DFT results

Formula & Space group & Case & Method & Result & experiment \\
\hline
TaIr4Ge & P21/m & - & r2SCAN meta-GGA & average volume per atom 14.9 A^3/atom & - \\
Ti9Ta3Sn3C8Bi3 & Pm & - & r2SCAN meta-GGA & total magnetic moment per atom 0.00 μB/atom & - \\
CuCd2GaS4 (copper cadmium gallium sulfide) & Cm & - & HSE06 hybrid DFT & average volume per atom 23.0 A^3/atom & - \\
Li-Ti-Zn compound LiTiZn2 & Fm-3m & - & r2SCAN meta-GGA & B0 76 GPa & - \\
MoO3 (molybdenum oxide) & P4bm & - & r2SCAN+U & average volume per atom 14.6 A^3/atom & MoO3 (Pnma): volume 12.68 Å³/atom (293 K, diffraction) \\
(013)-oriented MnP-type PdSi surface & Pnma & - & r2SCAN+rVV10 & electron work function 4.73 eV & - \\
GaAsO4 & P21/c & neutral O vacancy, O-rich & r2SCAN meta-GGA & E_form 2.56 eV & - \\
Ca-Y-Ni-Ga compound CaYNi2Ga2 & P4mm & - & DFT (PBEsol) & calculated bandgap 0.00 eV & - \\